First-principles data

The (1 0 0) surface of Ti₄N in C2/m, monoclinic was studied in r2SCAN, where its work function equals 4.6 eV.
Te₄O₉ in R-3, rhombohedral was studied in r²SCAN+rVV10, where its density equals 5.99 g/cm³, its energy above competing phases equals -5 meV/atom and its cohesive energy equals 3.83 eV/atom. Experimentally, it has a density of 5.9 g/cm³ (single crystal).
In₂PbS₄ in Pnma, orthorhombic was studied in HSE06, where its least vertical distance from the electrons' band to the next, near its edge, in HSE06, up to 5 eV equals 0.00 eV.
Within r2SCAN, GaNa₂KS₃ in P2₁/c, monoclinic is found to have a net moment of 0.0 μB/atom.
PtIr₂Sc₄ in R-3m, rhombohedral was studied in r2SCAN, where its density equals 9.59 g/cm³, its energy above competing phases equals 8 meV/atom, its cohesive energy equals 6.22 eV/atom and its states at Fermi level equals 0.50 per eV per atom.
Within G0W0 from r²SCAN, MoSc₂ in C2/m, monoclinic (start: r²SCAN) is found to have a lifetime of electrons at 2 eV by G0W0 of 3.5 fs, an inelastic mean free path of electrons at 2 eV by G0W0 of 0.7 nm, a lifetime of holes at 2 eV by G0W0 of 3.0 fs, an inelastic mean free path of holes at 2 eV by G0W0 of 0.7 nm and an inelastic mean free path of electrons at 5 eV by G0W0 of 0.2 nm.
The (1 3 0) surface of CuRhZr in Cmcm, orthorhombic was studied in PBEsol, where its surface energy equals 1.8 J/m2.
The (312) surface of MnGe2 in I4/mcm was studied in r2SCAN, where its work function equals 4.2 eV.
Within r2SCAN, the (0001) surface of CdAuPr in P-62m, hexagonal is found to have a surface energy of 1.1 J/m2.
Within r²SCAN+U, the (001) surface of Y2FeCrO6 in P21/c is found to have a surface energy of 1.6 J/m2.
Ga₂Mo₂C in P6₃/mmc, hexagonal was studied in r2SCAN, where its volume equals 14 Å³/atom.
HfSc₂N₃ in P-3m1, trigonal was studied in r2SCAN, where its energy of formation equals -2.1 eV/atom.
Within an NMR calculation (GIPAW in PBEsol), orthorhombic MgGeN₂ in Pna2₁, orthorhombic (element: Mg) is found to have a largest span of ²⁵Mg's shielding of 25.2 ppm.
Within Boltzmann equation in r²SCAN, with Ag's mass set to 23, Ga₂AgNaO₄ in I-4, tetragonal (temperature: 300, mass of: Ag, mass: 23.0) is found to have a mean lattice thermal conductivity at 300 K by the Boltzmann equation in r2SCAN, with one element's mass changed of 5.80 W/(m K), a lattice thermal conductivity in its best direction at 300 K by the Boltzmann equation in r2SCAN, with one element's mass changed of 5.95 W/(m K), a lattice thermal conductivity in its worst direction at 300 K by the Boltzmann equation in r2SCAN, with one element's mass changed of 5.51 W/(m K), a ratio of the best direction's lattice thermal conductivity to the worst's at 300 K by the Boltzmann equation in r2SCAN, with one element's mass changed of 1.08, a mean lattice thermal conductivity with one isotope of each element at 300 K by the Boltzmann equation in r2SCAN, with one element's mass changed of 5.82 W/(m K) and a mean width of the phonons, as a share of their frequency, at 300 K by the Boltzmann equation in r2SCAN, with one element's mass changed of 3.00 %.
ordered Sn₀.₅Ge₀.₅O₂ in Cmmm, orthorhombic was studied in BSE on r²SCAN, where its linear dichroism of the O K edge equals 2.79 Mb and its depth of the O K edge's first peak under the conduction band by the Bethe-Salpeter equation equals -2.2 eV.
Fe₄CoZnO₈ in F-43m, cubic was studied in Boltzmann equation in r²SCAN+U, where its mean width of the phonons, as a share of their frequency, in r2SCAN+U at 300 K equals 1.7 %.
Within r²SCAN+rVV10, ScSe in P6₃/mmc, hexagonal is found to have a net moment of 0.0 μB/atom.
Within r2SCAN, silver subfluoride (Ag₂F) in P-3m1, trigonal is found to have a volume of 15 Å³/atom. In experiments on it, the volume is 14.56 Å³/atom (diffraction).
Within r2SCAN, Sc₃Se₂S₂ in C2/m, monoclinic is found to have a resistivity at 300 K of a square wire 8 nm wide in r2SCAN, with any correction for spin-orbit coupling of 45.1 μΩ cm, a Drude lifetime of the electrons at 300 K in r2SCAN, with any correction for spin-orbit coupling of 15.2 fs, a phonon-limited resistivity at 77 K by Ziman's formula in r2SCAN, with any correction for spin-orbit coupling of 3.78 μΩ cm, a plasma energy in r2SCAN, with any correction for spin-orbit coupling of 3.13 eV, a rise of the phonon-limited resistivity with temperature at 300 K in r2SCAN, with any correction for spin-orbit coupling of 0.383 % per K and a ratio of the highest to the lowest resistivity by direction of 1.80.
Within r2SCAN, PtLaBa₂ in P4/nmm, tetragonal is found to have a volume of 46 Å³/atom.
Within r2SCAN, the (4 2 1) surface of Cu₃Pd₄ in C2/m, monoclinic is found to have a surface energy of 1.6 J/m2.
Ni₃Co₇ in Amm2, orthorhombic was studied in PBEsol, where its largest atomic moment equals 1.71 μB, its magnetisation equals 1.50 T, its size of the spin polarisation at Fermi level equals 71 % and its lead of parallel spins over the best other order equals 45 meV per magnetic atom.
Mg4ZnS5 in R3m was studied in r²SCAN+rVV10, where its lattice thermal conductivity along a at 300 K by the Boltzmann equation in r2SCAN equals 20.30 W/(m K), its lattice thermal conductivity along b at 300 K by the Boltzmann equation in r2SCAN equals 20.30 W/(m K), its lattice thermal conductivity along c at 300 K by the Boltzmann equation in r2SCAN equals 10.64 W/(m K), its free path beyond which half of the heat is carried at 300 K by the Boltzmann equation in r2SCAN equals 55.8 nm, its mean lattice thermal conductivity with one isotope of each element at 300 K by the Boltzmann equation in r2SCAN equals 17.85 W/(m K) and its share of the heat-carrying phonons' scattering that is by four-phonon collisions at 300 K by the Boltzmann equation in r2SCAN equals 10.5 %.
hcp Gd in P63/mmc was studied in r2SCAN, where its energy of formation equals 0.0 eV/atom.
Within r²SCANh, AlBi₃O₆ in Cmc2₁, orthorhombic is found to have a computed least direct gap of 4.11 eV, a computed band gap with spin-orbit coupling of 3.22 eV, a density of 8.22 g/cm³ and an energy above competing phases of 95 meV/atom.
Y3In5O12 in Ia-3d was studied in r2SCAN (remark: without LO-TO splitting), where its top optical phonon equals 686 cm-1.
cubic La2O3 in Ia-3 was studied in r2SCAN, where its shear modulus equals 43 GPa and its Young's modulus equals 114 GPa.
Within HSE06, Rb2As3 in Fmmm is found to have a computed band gap of 0.9 eV.
The (0 1 0) surface of Hf₂O in Pnnm, orthorhombic was studied in r2SCAN, where its work function equals 3.9 eV.
The (211) surface of HfTaTc2 in Fm-3m was studied in r2SCAN, where its work function equals 3.9 eV.
Within Boltzmann equation in r²SCAN+U, VCu₃O₆ in Cmc2₁, orthorhombic is found to have a share of the lattice thermal conductivity that is tunnelling between modes at 300 K by the Boltzmann equation in r2SCAN+U of 33.42 % and a mean width of the phonons, as a share of their frequency, at 300 K by the Boltzmann equation in r2SCAN+U of 7.02 %.
Nb₂S in P4/nmm, tetragonal was studied in r²SCAN with the coupling to phonons, where its Sommerfeld coefficient γ in r2SCAN, with any correction for spin-orbit coupling equals 8.12 mJ/(mol K²).